Computed values

TiNBr in R-3m (+0.75% biaxial strain in the (0001) plane) was studied in PET-OMat-S+D3(BJ) (machine-learned potential), where its volume equals 16.2 Å³/atom. When unstrained TiNBr (Pmmn) is measured, the volume is 18.26 Å³/atom (diffraction).
Within PET-OMat-S (machine-learned potential), Cu2ZnSnS2Se2 in P1 (P1 site ordering, fraction of unlike pairs = 67%) is found to have a volume of 22.0 Å³/atom.
Within r2SCAN, YPt2P2 in P4/nmm is found to have a volume of 17.1 Å³/atom.
Within r2SCAN, BaLaFeO4 in I4mm is found to have a volume of 14.7 Å³/atom.
Cs2H2SSe in P-1 was studied in r²SCAN+D4, where its volume equals 32.1 Å³/atom.
SrTaNO2 in Pmc2_1 was studied in r2SCAN, where its volume equals 13.3 Å³/atom.
TlSe-type In0.5Ga0.5Te in I4/mcm ((100) plane strained biaxially by -1%) was studied in MACE-MPA-0 (machine-learned potential), where its volume equals 31.1 Å³/atom.
Within PBEsol, VGe2 in Pnma is found to have a volume of 14.9 Å³/atom.
C18H10Cl2O2Te2 in P-1 was studied in r²SCAN+D3(BJ), where its volume equals 12.0 Å³/atom.
Ti4CoCu3 in I4mm ((001) plane strained biaxially by +1.6%) was studied in SevenNet-l3i5 (machine-learned potential), where its volume equals 14.3 Å³/atom.
Within LDA, ZrV3 in P4/nmm is found to have a volume of 14.9 Å³/atom.
ZrPt2Ni in I4/mmm was studied in BEEF-vdW, where its volume equals 15.9 Å³/atom.
Within r2SCAN, Ni4Al5 in P-1 is found to have a volume of 12.3 Å³/atom.
Within PET-OMat-S (machine-learned potential), Ca2Cu3AlSn4 in P-4m2 is found to have a volume of 22.1 Å³/atom.
Within r2SCAN, SiAs2O7 in P63/m is found to have a volume of 12.9 Å³/atom.
Within EAM (force field), Ta6AgAu in P4/mmm is found to have a volume of 18.3 Å³/atom.
SnHg2STe2 in P-3m1 was studied in PET-OMat-S (machine-learned potential), where its volume equals 27.6 Å³/atom.
Within HSE06, Sr2MgAl7 in P-4m2 is found to have a volume of 22.8 Å³/atom.
Within PBEsol, LaInS2 in R-3m (P = 1 GPa) is found to have a volume of 27.0 Å³/atom.
Within r2SCAN, AgAuIn8 in C222 is found to have a volume of 25.1 Å³/atom.
CrB-type NbB in Cmcm was studied in PBEsol, where its volume equals 11.2 Å³/atom. In experiments on it, the volume is 11.39 Å³/atom (diffraction).
Ta3Pd in Cmmm was studied in HSE06, where its volume equals 17.1 Å³/atom.
Nb4MoSi3C8 in P3m1 ((0001) plane strained biaxially by +0.8%) was studied in PET-OMAD-S (machine-learned potential), where its volume equals 12.6 Å³/atom.
Within SG4, In5P2Bi2Sb in C2 ((001) plane strained biaxially by +1.5%) is found to have a volume of 32.0 Å³/atom.